Calculated properties

formula; symmetry; case; functional; volume [Å3/atom]; expt.
MnFeCo2; Imm2, no. 44; +1.2% biaxial strain in the (001) plane; MEAM (force field); 11.6; -
Ge9C; Cm; +3% biaxial strain in the (010) plane; GFN1-xTB (tight binding); 22.6; -
PtCoSi; F-43m, no. 216; -; r2SCAN meta-GGA; 13.6; -
Ta3MnS6; P6_3/mcm, no. 193; -; DFT-LDA; 15.6; -
fluorite-type CoSi2; Fm-3m; -; DFT-LDA; 12.3; volume 12.87 Å³/atom (diffraction)
CuAu-I-type MnNi; -; at 12 GPa; PET-OMat-S (machine-learned potential); 10.3; MnNi (P4/mmm) at ambient pressure: volume 11.89 Å³/atom (diffraction)
gallium mononitride (GaN); -; +0.75% biaxial strain in the (0001) plane; Tersoff (force field); 11.5; unstrained GaN (P63mc): volume 11.52 Å³/atom (diffraction)
Na3ClI2; P-3m1, no. 164; -1.5% biaxial strain in the (0001) plane; SevenNet-0 (machine-learned potential); 30.0; -
PbCaTi2O6; P4/mmm, no. 123; at 1.5 GPa; r2SCAN+rVV10; 11.6; -
SnHfSiO6; P2, no. 3; -; PET-OMAD-S (machine-learned potential); 19.9; -
YCoO2S; Pmm2, no. 25; at 4.5 GPa; rev-vdW-DF2; 12.4; -
Mg2PBr; P3m1, no. 156; -2.4% biaxial strain in the (0001) plane; SevenNet-l3i5 (machine-learned potential); 22.3; -